[r²SCAN] FeAl4Si (I4/mcm): bulk modulus = 117 GPa
[r²SCAN] LiCd3 (P63/mmc): volume = 19.6 Å³/atom
[r²SCAN] brownmillerite Sr2In2O5: lattice thermal conductivity in its best direction at 300 K by the Boltzmann equation in r2SCAN = 2.61 W/(m K)
[Slack's formula on r2SCAN+rVV10's elastic constants] Sc4C3 (I-43d): lattice thermal conductivity at 300 K by Slack's formula = 13.7 W/(m K)
[HSE06, on the structure from r2SCAN+U, of the electrons alone, at long wavelengths] manganese uranate (Imma): birefringence = 0.280, refractive index = 2.254
[r²SCAN] Pt12Si5 (I4/m): density = 16.42 g/cm³, energy above competing phases = 122 meV/atom, cohesive energy = 5.96 eV/atom, states at Fermi level = 0.35 per eV per atom; vs experimental value: density 16.11 g/cm³ (β, Ni12P5 type)
[Boltzmann equation in the hybrid HSE06] CaWO4 (I41/a), temperature: 300: mean lattice thermal conductivity at 300 K by the Boltzmann equation in HSE06 = 2.37 W/(m K), lattice thermal conductivity in its worst direction at 300 K by the Boltzmann equation in HSE06 = 2.30 W/(m K), ratio of the best direction's lattice thermal conductivity to the worst's at 300 K by the Boltzmann equation in HSE06 = 1.05, mean width of the phonons, as a share of their frequency, at 300 K by the Boltzmann equation in HSE06 = 3.17 %, share of the lattice thermal conductivity that is tunnelling between modes at 300 K by the Boltzmann equation in HSE06 = 14.65 %; vs experimental value: thermal conductivity 4.6 W/(m K) (single crystal)
[HSE06 with independent particles, at long wavelengths] gadolinium fluorosulfide (P4/nmm), wavelength: 248: long-wave refractive index by independent particles on HSE06's bands = 2.27, long-wave birefringence by independent particles on HSE06's bands = 0.176
[phonons at Γ and the response to a field (r2SCAN+rVV10)] AgHg2AlSe4 (I-42m): polar phonon's effective energy = 12 meV
[r²SCAN] MgSn2O5 (Cmcm), (110) surface plane: surface energy = 0.90 J/m2
[r2SCAN+DMFT at 600 K with a fixed double counting] MnCo2Ni8 (C2/m): resistivity's change with a tenth of the assumed scattering rate = 20 %, paramagnet's power factor at 600 K by DMFT = 0.1 μW/(cm K²), paramagnet's electronic thermal conductivity at 600 K by DMFT = 31.4 W/(m K)
[HSE] BiWSbO6 (C2): calculated band gap = 2.95 eV
[r2SCAN+rVV10] CaFe2O4-type BaLa2O4: formation energy = -3.49 eV/atom
[r²SCAN] KIr2O6 (P-31m) (remark: the magnetic order is undecided): net magnetic moment = 0.00 μB/atom
[r²SCAN] Rb2CoF4 (I4/mmm): net magnetic moment = 0.00 μB/atom
[r²SCAN] Fe5Ir7 (Cmmm): largest atomic moment = 3.06 μB, magnetisation = 0.16 T, size of the spin polarisation at Fermi level = 8 %, lead of parallel spins over the best other order = -64 meV per magnetic atom
[r²SCAN] trimolybdenum phosphide (I-42m): formation energy = -0.36 eV/atom
[r2SCANh] tetragonal scheelite BVO: formation energy = -2.10 eV/atom
[r2SCAN+U] sodium ozonide (Imm2): largest atomic moment = 0.30 μB, magnetisation = 0.00 T, lead of parallel spins over the best other order = -6 meV per magnetic atom
[r²SCAN] Sc4SiS2 (C2/m): bulk modulus = 77 GPa
[r²SCAN] MnCo8 (I4/mmm): width of the hyperbolic range of photon energy = 0.00 eV, chroma C* = 5, lightness L* = 83, redness a* = 1, yellowness b* = 5, least plasma energy over polarisations = 6.13 eV
[r²SCAN] La2Bi2O7 (Fd-3m): width of the clear window above the lowest plasmon = 1.41 eV, width of the hyperbolic range of photon energy = 0.00 eV, chroma C* = 13, lightness L* = 52, redness a* = -12, yellowness b* = 5
[r2SCAN with the gap of HSE06, with independent particles] strontium magnesium niobate (P-3m1): highest principal refractive index at 450 nm = 2.15
[HSE] KNbSi2O7 (P4bm): volume = 14.3 Å³/atom; vs experimental value: volume 14.13 Å³/atom (diffraction)